Relaxed structures from a DFT study of Ni on Zr's site in Pb2ZrTiO6 (R3m)

They can include metastable forms and reference structures, such as a clean host or a free molecule. Learned potentials proposed many of the starting structures, and made any amorphous part.

A periodic cell (NiO36Pb12Ti6Zr5, charge +3, atomic moments summing to 0.9 μB), relaxed in r2SCAN with forces of up to 0.13 eV/Å left:
60
Lattice="5.7339 -6.621 -4.7477 -2.867 8.2762 -4.7477 5.7339 6.621 4.7477" pbc="T T T"
O 3.067 0.34 -7.906
O 4.505 2.744 -7.619
Ti 2.749 1.621 -6.129
O 4.289 0.826 -5.374
O 7.152 5.712 -5.358
O 4.361 5.607 -5.33
O 1.483 5.96 -5.262
O 2.706 3.226 -5.179
O 5.526 -1.826 -5.129
Pb 5.712 3.368 -4.876
Pb 2.918 -1.616 -4.813
Pb 6.03 -6.067 -4.532
Zr 8.605 5.042 -3.957
Zr 5.753 -0.004 -3.898
Zr 2.832 4.969 -3.878
O 1.385 9.11 -3.1
O 3.089 -3.199 -2.89
O 5.83 1.775 -2.862
O 2.974 6.784 -2.872
O 7.363 9.094 -2.856
O 7.178 -1.06 -2.837
O 4.153 -0.664 -2.784
O 4.357 4.127 -2.82
O 1.285 4.168 -2.758
O 7.062 4.265 -2.791
Pb -0.032 7.06 -2.652
O 4.141 9.252 -2.737
Pb 5.853 -3.209 -2.518
Pb 8.726 1.703 -2.503
Pb 5.644 6.342 -2.492
Pb 2.552 11.217 -2.495
Pb 2.864 1.541 -2.446
Ti 2.825 -1.839 -1.58
Ti -0.008 3.43 -1.598
Ti 5.774 3.243 -1.531
Ti 8.585 -1.56 -1.427
Ti 2.933 8.15 -1.431
O 10.254 2.035 -0.558
O 4.297 2.265 -0.604
O 7.193 7.277 -0.559
O 1.416 7.395 -0.603
O 7.275 2.55 -0.544
O 5.558 4.895 -0.496
O 4.287 7.481 -0.45
O 2.694 9.894 -0.534
O 4.438 12.157 -0.546
O 8.427 -0.099 -0.388
O 2.453 0.063 -0.392
O 1.495 2.465 -0.395
Pb 5.624 -0.004 -0.166
Pb 2.929 4.79 -0.105
Pb 5.723 9.819 -0.065
Ni 2.928 1.685 0.673
Zr 8.559 1.614 0.902
Zr 5.714 6.494 0.976
O 3.199 3.224 1.63
O 5.83 8.325 1.856
O 7.208 5.62 1.969
O 4.114 5.782 1.978
O 4.237 10.564 2.014

A periodic cell (NiO78Pb26Ti13Zr12, charge +6), relaxed in r2SCAN:
130
Lattice="11.4679 -3.3105 4.7477 8.6009 1.6552 -9.4954 2.867 8.2762 9.4954" pbc="T T T"
O 10.053 2.27 -7.611
Ti 8.649 1.659 -6.259
O 8.771 3.333 -5.392
O 9.946 0.676 -5.286
O 15.794 0.896 -5.306
O 7.066 1.036 -5.332
O 12.859 1.039 -5.103
Pb 11.38 3.466 -4.954
Zr 11.449 -0.013 -3.833
Zr 17.239 0.089 -3.833
Zr 8.639 4.956 -3.839
O 15.793 -1.018 -2.908
O 18.739 -0.907 -2.94
O 7.507 3.45 -2.862
O 12.908 3.774 -2.869
O 10.31 4.276 -2.916
O 13.02 -0.753 -2.777
O 7.514 -0.276 -2.797
O 5.453 1.757 -2.8
O 10.769 1.646 -2.662
O 17.065 1.697 -2.675
Pb 11.411 6.729 -2.521
Pb 14.459 1.703 -2.42
Pb 8.585 1.628 -2.239
Ti 5.651 3.239 -1.586
Ti 11.549 3.413 -1.587
Ti 17.236 3.312 -1.454
Ti 14.325 -1.617 -1.445
O 3 0.027 -0.582
O 9.023 0.175 -0.613
O 6.404 4.869 -0.582
O 11.62 4.956 -0.597
O 17.262 5.002 -0.553
O 14.568 0 -0.495
O 7.162 2.052 -0.519
O 12.708 2.315 -0.512
O 15.649 2.644 -0.484
O 10.026 7.564 -0.522
O 12.871 7.557 -0.477
O 18.502 2.401 -0.359
O 4.343 2.692 -0.446
O 9.633 2.865 -0.442
Pb 17.278 -0.012 -0.184
Pb 5.852 -0.034 -0.126
Pb 11.432 0.082 -0.144
Pb 11.481 9.813 -0.082
Pb 14.419 4.949 -0.013
Pb 8.343 4.506 0.274
Ni 8.641 1.537 0.689
Zr 11.417 6.561 0.834
Zr 2.91 1.589 0.888
Zr 14.355 1.65 0.922
O 7.627 0.328 1.628
O 9.855 5.388 1.644
O 10.138 1.085 1.661
O 8.219 2.965 1.816
O 18.745 5.695 1.805
O 10.926 -1.556 1.943
O 12.839 0.625 1.91
O 4.588 0.92 1.9
O 2.682 3.337 1.945
O 15.767 5.648 1.904
O 7.29 5.668 1.926
O 11.368 8.268 1.937
O 16.073 1.009 1.998
O 14.197 3.386 1.95
O 12.992 5.869 1.973
Pb 11.3 3.147 2.141
O 19.935 3.278 2.081
Pb 14.399 -1.894 2.207
Pb 17.229 3.518 2.205
Pb 14.161 8.079 2.249
Pb 8.645 8.492 2.242
Pb 5.713 3.231 2.253
Pb 8.77 -1.285 2.516
Ti 20.06 4.946 3.197
Ti 5.596 -0.031 3.334
Ti 11.616 0.037 3.312
Ti 14.309 4.905 3.288
Ti 8.579 5.056 3.388
O 20.191 6.881 3.86
O 5.935 1.703 4.128
O 9.983 4.018 4.103
O 12.837 -0.911 4.242
O 9.946 -0.518 4.222
O 11.611 1.688 4.189
O 4.182 4.013 4.25
O 15.762 3.964 4.203
O 14.459 6.631 4.228
O 7.175 4.241 4.294
O 18.615 4.431 4.301
O 8.816 6.616 4.274
O 12.919 4.309 4.365
Pb 8.52 1.75 4.583
Pb 11.626 6.617 4.59
Pb 14.309 1.695 4.734
Pb 17.239 6.636 4.69
Pb 5.697 6.666 4.741
Zr 5.718 3.304 5.63
Zr 11.425 3.324 5.62
Zr 17.237 3.361 5.634
Zr 8.624 8.318 5.598
O 15.738 2.311 6.603
O 11.146 5.139 6.63
O 12.929 7.12 6.596
O 7.142 7.366 6.624
O 9.982 2.364 6.693
O 7.262 2.5 6.661
O 12.978 2.509 6.657
O 17.069 5.029 6.688
O 5.608 5.058 6.668
O 4.388 7.551 6.662
Pb 11.634 0.068 7.017
Pb 14.439 5.009 6.978
Pb 8.514 4.828 7.056
Ti 11.501 6.528 7.928
Ti 14.37 1.701 7.992
Ti 5.739 6.573 8.045
O 14.472 3.308 8.945
O 12.799 5.648 8.9
O 18.617 5.728 8.949
O 12.833 0.926 8.977
O 7.107 5.723 8.985
O 15.756 5.9 9.026
O 9.995 6.031 8.963
Pb 11.46 3.306 9.375
Zr 8.632 5.045 10.415
Zr 14.27 4.974 10.352
O 12.871 3.845 11.265
O 8.573 6.73 11.53

A periodic cell (NiO36Pb12Ti6Zr5, charge +6), relaxed in r2SCAN with forces of up to 0.13 eV/Å left:
60
Lattice="5.7339 -6.621 -4.7477 -2.867 8.2762 -4.7477 5.7339 6.621 4.7477" pbc="T T T"
O 3.466 0.279 -7.913
O 4.52 2.82 -7.64
Ti 2.673 1.692 -6.132
O 4.295 0.883 -5.39
O 4.3 5.647 -5.372
O 7.122 5.741 -5.284
O 2.635 3.265 -5.19
O 5.458 -1.832 -5.093
O 1.248 5.99 -5.089
Pb 5.685 3.42 -4.819
Zr 5.755 -0.038 -3.88
Zr 2.807 5.028 -3.887
Zr 8.614 4.973 -3.891
O 1.269 8.793 -3.214
O 7.386 8.921 -2.955
O 3.202 -3.211 -2.932
O 7.241 -1.08 -2.902
O 5.909 1.764 -2.894
O 3.128 6.834 -2.909
O 4.346 4.12 -2.823
O 7.079 4.3 -2.768
O 3.937 9.522 -2.788
O 4.224 -0.676 -2.668
O 1.3 4.243 -2.711
Pb 5.915 -3.221 -2.646
Pb 2.85 1.583 -2.486
Pb 8.751 1.667 -2.543
Pb 5.609 6.341 -2.497
Pb -0.211 7.379 -2.501
Pb 2.636 11.302 -2.234
Ti 2.878 -1.839 -1.703
Ti 0.031 3.471 -1.586
Ti 5.781 3.225 -1.523
Ti 2.917 8.147 -1.511
Ti 8.579 -1.529 -1.409
O 4.195 12.058 -0.897
O 1.301 7.276 -0.844
O 4.359 2.157 -0.644
O 7.358 2.611 -0.571
O 7.154 7.317 -0.589
O 10.266 2.049 -0.546
O 5.57 4.862 -0.486
O 4.22 7.507 -0.454
O 2.565 9.851 -0.505
O 8.369 -0.073 -0.379
O 2.354 0.122 -0.441
Pb 5.599 -0.059 -0.305
O 1.582 2.594 -0.342
Pb 8.571 4.946 -0.199
Pb 2.987 4.76 -0.136
Pb 5.757 9.834 -0.032
Pb 0.294 0.6 0.117
Ni 2.984 1.653 0.629
Zr 8.532 1.625 0.859
Zr 5.723 6.51 0.967
O 3.531 3.112 1.647
O 7.275 5.633 1.865
O 5.889 8.342 1.878
O 4.176 5.778 2.044
O 4.267 10.562 1.986

A periodic cell (NiO78Pb26Ti13Zr12, charge +6), relaxed in r2SCAN with forces of up to 0.11 eV/Å left:
130
Lattice="11.4679 -3.3105 4.7477 8.6009 1.6552 -9.4954 2.867 8.2762 9.4954" pbc="T T T"
O 10.01 2.488 -7.494
Ti 8.615 1.659 -6.218
O 12.919 0.687 -5.342
O 7.182 0.758 -5.323
O 8.462 3.305 -5.287
O 10.005 0.838 -5.241
Pb 11.399 3.338 -4.77
Zr 17.237 0.019 -3.88
Zr 11.464 -0.043 -3.839
Zr 8.592 4.986 -3.836
O 18.697 -0.945 -2.878
O 11.637 1.748 -2.893
O 12.972 -0.951 -2.836
O 15.707 -0.788 -2.823
O 5.914 1.769 -2.802
O 17.351 1.758 -2.836
O 10.007 3.938 -2.818
O 6.988 4.223 -2.791
O 12.699 4.231 -2.824
O 9.902 -0.67 -2.693
Pb 8.639 1.649 -2.495
Pb 14.365 1.666 -2.452
Pb 11.422 6.693 -2.442
Ti 5.638 3.464 -1.682
Ti 14.337 -1.619 -1.455
Ti 11.508 3.299 -1.532
Ti 17.192 3.308 -1.454
O 10.122 2.086 -0.648
O 13.007 2.598 -0.598
O 12.884 7.406 -0.558
O 2.663 0.006 -0.526
O 14.246 -0.003 -0.478
O 4.611 2.132 -0.499
O 15.841 2.337 -0.51
O 18.679 2.581 -0.521
O 11.287 4.865 -0.493
O 17.042 4.953 -0.453
O 10.064 7.556 -0.51
O 8.136 0.087 -0.415
Pb 11.443 -0.037 -0.303
O 7.461 2.576 -0.334
Pb 17.194 -0.036 -0.18
Pb 8.64 4.755 -0.102
Pb 14.366 5 -0.111
Pb 11.473 9.734 -0.087
Pb 6.118 0.715 0.146
Ni 8.805 1.623 0.643
Zr 2.851 1.617 0.9
Zr 14.296 1.736 0.866
Zr 11.393 6.52 0.891
O 9.932 0.447 1.544
O 9.344 3.081 1.638
O 6.359 -1.345 1.709
O 4.591 0.643 1.766
O 14.529 3.493 1.803
O 13.019 5.772 1.838
O 11.796 -1.428 1.872
O 7.472 1.151 1.88
O 12.496 1.294 1.933
O 3.056 3.379 1.88
O 20.183 3.407 1.91
O 7.258 5.467 1.883
O 18.641 5.626 1.879
O 11.58 8.33 1.895
O 15.67 0.661 2.029
O 9.94 5.685 2.003
O 15.736 5.929 2.04
Pb 14.363 -1.909 2.223
Pb 17.297 3.523 2.2
Pb 14.088 8.111 2.229
Pb 8.43 -0.92 2.294
Pb 5.698 3.461 2.319
Pb 8.608 8.457 2.295
Pb 11.299 3.117 2.556
Ti 11.586 -0.078 3.228
Ti 14.409 4.976 3.19
Ti 20.077 5.05 3.276
Ti 8.564 5.094 3.341
Ti 5.576 0.016 3.367
O 9.974 -0.927 3.936
O 12.774 3.94 3.933
O 7.212 -0.691 4.148
O 11.178 1.61 4.206
O 7.228 3.998 4.201
O 10.017 4.114 4.203
O 18.613 4.081 4.175
O 4.348 4.248 4.22
O 12.969 -0.667 4.259
O 17.062 1.543 4.307
O 5.55 1.608 4.262
O 15.688 4.155 4.287
O 14.104 6.547 4.261
O 8.483 6.61 4.282
O 19.905 6.58 4.291
Pb 11.509 6.68 4.637
Pb 14.415 1.714 4.737
Pb 8.559 1.792 4.725
Pb 17.293 6.548 4.732
Pb 5.652 6.672 4.757
Zr 17.302 3.269 5.606
Zr 5.703 3.342 5.671
Zr 11.453 3.286 5.707
Zr 8.631 8.305 5.69
O 12.958 2.34 6.619
O 17.3 5.027 6.647
O 11.695 5.088 6.622
O 4.32 7.402 6.638
O 7.148 2.349 6.707
O 15.681 2.544 6.686
O 9.876 2.611 6.718
O 5.826 5.088 6.681
O 10.088 7.301 6.664
O 7.026 7.545 6.697
Pb 14.604 4.857 6.978
Pb 11.46 -0.019 7.096
Pb 8.528 4.969 7.065
Ti 11.46 6.489 7.909
Ti 14.332 1.669 8.037
Ti 5.728 6.613 8.063
O 10.092 5.58 8.849
O 15.827 5.706 8.938
O 12.96 0.726 8.952
O 14.224 3.336 8.973
O 7.171 5.88 9.035
O 18.703 5.914 8.974
O 12.855 6.08 9.122
Pb 11.47 3.314 9.485
Zr 8.654 5.041 10.34
Zr 14.268 5.041 10.388
O 12.777 4.227 11.465

A periodic cell (NiO36Pb12Ti6Zr5, charge +6), relaxed in r2SCAN with forces of up to 0.18 eV/Å left:
60
Lattice="5.7339 -6.621 -4.7477 -2.867 8.2762 -4.7477 5.7339 6.621 4.7477" pbc="T T T"
O 4.251 2.557 -7.699
O 1.57 2.949 -7.431
Pb 2.963 4.614 -6.993
Ti 2.878 1.542 -6.148
O 1.431 5.482 -5.49
O 4.238 5.836 -5.364
O 5.948 -1.665 -5.328
O 4.248 0.715 -5.251
O 7.101 5.609 -5.345
O 3.106 3.274 -5.212
Pb 5.806 3.149 -4.94
Pb 0.096 3.362 -4.887
Zr 5.785 -0.068 -3.826
Zr 2.9 4.94 -3.776
Zr 8.635 5.056 -3.85
O 7.805 -3.323 -3.174
O 7.532 -0.712 -2.879
O 1.377 3.959 -2.895
O 7.164 3.966 -2.879
O 2.58 6.793 -2.88
O 4.247 8.839 -2.857
O 4.396 -1.197 -2.827
O 1.715 -0.616 -2.761
O 5.582 1.703 -2.824
O 8.387 6.788 -2.809
Pb 2.782 1.657 -2.56
O 4.366 4.192 -2.628
Pb 8.632 1.699 -2.502
Pb 5.795 6.522 -2.458
Pb 0.084 6.625 -2.462
Pb 2.927 11.73 -2.238
Ti 5.913 3.364 -1.644
Ti 2.916 -1.531 -1.471
Ti -0.105 3.341 -1.526
Ti 3.03 8.157 -1.454
Ti 8.588 -1.591 -1.434
O 2.9 10.01 -0.801
O 1.387 2.16 -0.644
O 7.061 2.291 -0.592
O 6.005 4.941 -0.553
O 1.359 7.647 -0.606
O 8.772 -0.055 -0.483
O 9.953 2.647 -0.459
O 7.127 7.592 -0.472
O 4.235 12.559 -0.512
O 3.079 -0.045 -0.387
O 4.225 7.287 -0.422
Pb 5.703 -0.004 -0.181
Pb 0.072 0.14 -0.119
Pb 2.822 4.887 -0.125
Pb 8.636 4.914 -0.069
O 4.116 2.525 -0.043
Ni 2.543 1.775 0.702
Zr 8.489 1.653 0.873
Zr 5.801 6.569 0.921
O 4.551 1.949 1.195
O 7.881 3.4 1.861
O 4.514 5.151 1.869
O 4.375 10.767 1.934
O 5.566 8.263 2.015

A periodic cell (NiO78Pb26Ti13Zr12, charge +6), relaxed in r2SCAN:
130
Lattice="11.4679 -3.3105 4.7477 8.6009 1.6552 -9.4954 2.867 8.2762 9.4954" pbc="T T T"
O 10.064 2.271 -7.546
Ti 8.569 1.649 -6.214
O 9.942 0.678 -5.27
O 15.67 0.686 -5.273
O 7.087 0.952 -5.259
O 8.739 3.289 -5.274
O 12.81 0.979 -5.217
Pb 11.4 3.332 -4.97
Zr 17.236 0.028 -3.874
Zr 11.447 0.028 -3.798
Zr 8.607 4.938 -3.805
O 5.508 1.769 -2.857
O 7.086 3.965 -2.87
O 12.834 4.001 -2.945
O 15.772 -1.006 -2.848
O 13.043 -0.76 -2.812
O 18.788 -0.777 -2.838
O 11.251 1.727 -2.752
O 17.024 1.743 -2.801
O 10.056 4.105 -2.653
Pb 8.505 1.583 -2.55
Pb 14.438 1.58 -2.455
Pb 11.448 6.719 -2.459
Ti 11.635 3.386 -1.675
Ti 14.305 -1.659 -1.463
Ti 5.615 3.388 -1.54
Ti 17.189 3.311 -1.43
O 7.087 2.15 -0.699
O 12.814 2.336 -0.612
O 11.666 4.929 -0.56
O 2.957 -0.023 -0.5
O 14.462 -0.008 -0.523
O 18.601 2.405 -0.521
O 4.231 2.61 -0.5
O 17.366 4.987 -0.507
O 9.919 7.309 -0.482
O 12.797 7.541 -0.537
O 8.737 0.073 -0.395
O 15.706 2.615 -0.434
Pb 11.435 -0.011 -0.207
Pb 8.532 4.958 -0.168
Pb 5.821 0.013 -0.136
Pb 17.186 0.055 -0.061
O 9.835 2.574 -0.078
Pb 14.302 4.967 -0.077
Pb 11.466 9.824 -0.011
Ni 8.273 1.743 0.63
Zr 14.212 1.615 0.875
Zr 2.858 1.668 0.895
Zr 11.454 6.555 0.855
Zr 17.149 6.642 0.931
O 10.281 1.997 1.146
O 7.806 3.267 1.536
O 7.143 0.833 1.715
O 12.742 0.591 1.824
O 11.111 -1.457 1.87
O 13.669 3.365 1.916
O 19.909 3.397 1.928
O 10.167 5.154 1.85
O 15.713 5.504 1.906
O 7.498 5.91 1.872
O 13.048 5.95 1.948
O 18.74 5.87 1.921
O 11.323 8.31 1.907
O 15.809 0.956 2.003
O 4.51 1.194 2.055
Pb 14.445 -1.79 2.269
Pb 8.573 -1.662 2.267
Pb 17.265 3.369 2.282
Pb 14.108 8.23 2.277
Pb 8.538 8.454 2.264
Pb 5.895 2.892 2.489
Pb 11.524 3.481 2.54
Ti 5.669 -0.152 3.337
Ti 11.573 -0.115 3.262
Ti 14.365 5.026 3.306
Ti 20.053 4.976 3.296
Ti 8.574 5.062 3.294
O 11.482 1.734 3.947
O 4.393 3.827 3.921
O 9.918 -0.605 4.147
O 9.954 3.964 4.149
O 7.145 4.159 4.123
O 12.801 -0.949 4.247
O 17.408 1.613 4.23
O 15.649 3.96 4.2
O 12.745 4.32 4.238
O 18.546 4.253 4.216
O 20.197 6.619 4.222
O 6.013 1.587 4.251
O 8.766 6.566 4.263
O 14.453 6.579 4.278
Pb 8.68 1.623 4.682
Pb 14.387 1.674 4.692
Pb 5.618 6.676 4.715
Pb 17.216 6.563 4.762
Pb 11.489 6.663 4.765
Zr 8.566 8.28 5.643
Zr 5.809 3.323 5.653
Zr 11.44 3.349 5.738
Zr 17.23 3.261 5.672
O 14.047 0.094 6.619
O 15.775 2.229 6.589
O 9.994 2.31 6.645
O 5.531 5.075 6.591
O 7.286 2.589 6.746
O 13.043 2.558 6.686
O 17.053 5.022 6.67
O 11.248 5.078 6.715
O 7.092 7.342 6.683
O 12.86 7.292 6.715
O 4.393 7.555 6.667
O 10.17 7.621 6.733
Pb 11.473 -0.014 7.094
Pb 8.625 4.944 7.111
Pb 14.329 4.979 7.079
Ti 14.336 1.632 7.95
Ti 5.731 6.621 8.033
Ti 11.444 6.686 8.092
O 12.993 0.823 9.042
O 14.521 3.25 8.976
O 7.041 5.636 8.968
O 12.799 5.698 8.975
O 18.544 5.672 8.958
O 15.68 5.922 8.984
O 9.925 5.977 9.018
Pb 11.395 3.286 9.496
Zr 14.274 4.995 10.406
O 12.871 3.967 11.433
O 8.411 6.79 11.422

A periodic cell (NiO78Pb26Ti13Zr12, charge +5, atomic moments summing to 0.9 μB), relaxed in r2SCAN:
130
Lattice="11.4679 -3.3105 4.7477 8.6009 1.6552 -9.4954 2.867 8.2762 9.4954" pbc="T T T"
O 9.942 2.516 -7.527
Ti 8.622 1.63 -6.229
O 12.965 0.634 -5.311
O 7.216 0.671 -5.35
O 10.045 0.861 -5.261
O 8.416 3.268 -5.281
Pb 11.411 3.294 -4.776
Zr 17.225 0.018 -3.922
Zr 8.592 4.966 -3.857
Zr 11.466 -0.039 -3.839
O 11.691 1.739 -2.893
O 6.123 1.755 -2.888
O 17.296 1.751 -2.852
O 12.929 -1 -2.828
O 18.633 -1.011 -2.846
O 15.66 -0.789 -2.843
O 9.977 3.857 -2.847
O 12.703 4.231 -2.807
O 6.981 4.27 -2.79
O 9.841 -0.538 -2.676
Pb 11.429 6.737 -2.479
Pb 8.576 1.566 -2.366
Pb 14.378 1.59 -2.442
Ti 5.726 3.43 -1.635
Ti 14.354 -1.648 -1.45
Ti 11.551 3.298 -1.54
Ti 17.199 3.292 -1.476
O 10.077 2.104 -0.668
O 4.662 1.978 -0.569
O 12.879 7.357 -0.607
O 2.69 -0.058 -0.489
O 14.24 -0.014 -0.491
O 15.831 2.357 -0.518
O 12.954 2.542 -0.543
O 18.679 2.54 -0.55
O 7.441 2.592 -0.48
O 11.26 4.844 -0.497
O 17.088 4.935 -0.465
O 10.059 7.511 -0.528
O 8.166 0.116 -0.391
Pb 17.294 -0.082 -0.19
Pb 11.435 0.059 -0.182
Pb 8.655 4.843 -0.178
Pb 14.411 4.992 -0.094
Pb 11.469 9.764 -0.058
Pb 6.08 0.556 0.248
Ni 8.745 1.715 0.659
Zr 2.873 1.579 0.939
Zr 14.367 1.682 0.887
Zr 11.416 6.504 0.869
O 6.041 -1.264 1.607
O 9.226 3.245 1.56
O 9.994 0.809 1.672
O 3.01 3.395 1.838
O 14.575 3.465 1.807
O 13.055 5.788 1.815
O 11.66 -1.453 1.886
O 4.533 0.813 1.917
O 7.383 1.263 1.852
O 20.169 3.396 1.881
O 7.258 5.483 1.866
O 18.661 5.686 1.881
O 11.609 8.318 1.879
O 15.709 0.562 2.043
O 12.616 1.213 1.969
O 9.932 5.784 2.014
O 15.743 5.909 2.011
Pb 8.623 -1.259 2.121
Pb 17.276 3.56 2.185
Pb 14.149 8.044 2.248
Pb 8.648 8.438 2.235
Pb 14.389 -1.921 2.257
Pb 5.755 3.392 2.282
Pb 11.182 2.86 2.49
Ti 14.332 4.895 3.201
Ti 11.594 -0.169 3.328
Ti 20.074 5.022 3.266
Ti 8.578 5.054 3.286
Ti 5.639 -0.042 3.376
O 12.744 3.911 3.857
O 7.238 -0.772 4.096
O 10.011 4.019 4.119
O 10.142 -0.952 4.167
O 13.076 -0.738 4.211
O 7.224 3.961 4.153
O 18.613 4.063 4.161
O 4.33 4.184 4.201
O 17.045 1.498 4.325
O 5.644 1.551 4.322
O 11.262 1.552 4.263
O 15.68 4.143 4.276
O 8.504 6.531 4.313
O 14.07 6.526 4.263
O 19.953 6.541 4.3
Pb 11.499 6.643 4.547
Pb 8.499 1.703 4.674
Pb 14.393 1.678 4.728
Pb 17.268 6.545 4.743
Pb 5.667 6.648 4.728
Zr 5.704 3.312 5.634
Zr 17.279 3.26 5.615
Zr 11.451 3.269 5.658
Zr 8.651 8.235 5.651
O 12.957 2.366 6.61
O 5.841 5.09 6.606
O 11.687 5.112 6.551
O 4.334 7.383 6.632
O 7.196 2.41 6.692
O 15.674 2.543 6.686
O 9.914 2.578 6.709
O 17.309 5.008 6.656
O 10.101 7.308 6.671
O 7.043 7.568 6.702
Pb 14.564 4.849 7.009
Pb 8.486 4.867 7.046
Pb 11.456 -0.013 7.064
Ti 11.448 6.457 7.88
Ti 14.341 1.635 8.013
Ti 5.715 6.591 8.036
O 12.952 0.697 8.934
O 10.111 5.606 8.865
O 14.254 3.293 8.977
O 15.861 5.67 8.955
O 7.141 5.77 8.958
O 18.728 5.909 8.979
O 12.91 5.981 8.995
Pb 11.452 3.3 9.47
Zr 8.626 5.078 10.346
Zr 14.287 5.017 10.359
O 12.81 4.163 11.435

A periodic cell (NiO36Pb12Ti6Zr5, charge +5, atomic moments summing to 0.9 μB), relaxed in r2SCAN with forces of up to 0.16 eV/Å left:
60
Lattice="5.7339 -6.621 -4.7477 -2.867 8.2762 -4.7477 5.7339 6.621 4.7477" pbc="T T T"
O 4.055 2.973 -7.797
O 3.04 0.167 -7.593
Pb 3.415 4.963 -7.049
Ti 2.729 1.586 -6.28
O 2.668 3.485 -5.488
O 1.851 6.23 -5.49
O 4.353 1.064 -5.354
O 7.283 5.914 -5.374
O 5.572 -1.69 -5.268
O 4.547 5.522 -5.247
O -1.105 5.634 -5.099
Pb 5.809 3.206 -5.008
Pb 2.263 8.211 -4.539
Zr 8.643 5.072 -4.037
Zr 5.69 0.021 -3.892
Zr 2.847 4.895 -3.843
O 3.875 9.11 -3.171
O 3.956 -0.474 -2.853
O 1.205 4.13 -2.946
O 6.998 4.293 -2.889
O 2.754 6.748 -2.894
O 3.067 -3.181 -2.802
O 6.919 -1.289 -2.776
O 5.819 1.728 -2.776
O 6.992 8.86 -2.767
O 1.093 9.125 -2.76
O 4.147 3.834 -2.723
Pb 8.726 1.698 -2.565
Pb 5.719 6.686 -2.574
Pb -0.164 6.754 -2.584
Pb 3.103 1.659 -2.342
Ti 2.768 -1.748 -1.647
Ti -0.132 3.399 -1.645
Ti 5.949 3.399 -1.648
Ti 8.698 -1.539 -1.447
Ti 2.874 8.216 -1.401
O 1.691 2.375 -0.664
O 8.5 0.001 -0.562
O 7.321 2.721 -0.583
O 4.367 7.54 -0.632
O 2.819 9.93 -0.583
O 10.155 2.351 -0.474
O 5.538 4.891 -0.524
O 7.238 7.341 -0.48
O 1.53 7.393 -0.398
Pb 0.131 0.316 -0.265
O 4.377 1.983 -0.338
O 2.828 -0.055 -0.189
Pb 2.832 4.837 -0.17
Pb 8.687 4.942 -0.223
Pb 5.733 9.849 -0.184
Ni 2.786 1.64 0.727
Zr 8.586 1.664 0.821
Zr 5.72 6.525 0.894
O 2.857 3.261 1.617
O 3.974 5.807 1.795
O 5.643 8.305 1.892
Pb 5.38 3.036 1.969
O 4.182 10.609 2.023
O 7.067 5.63 2.116
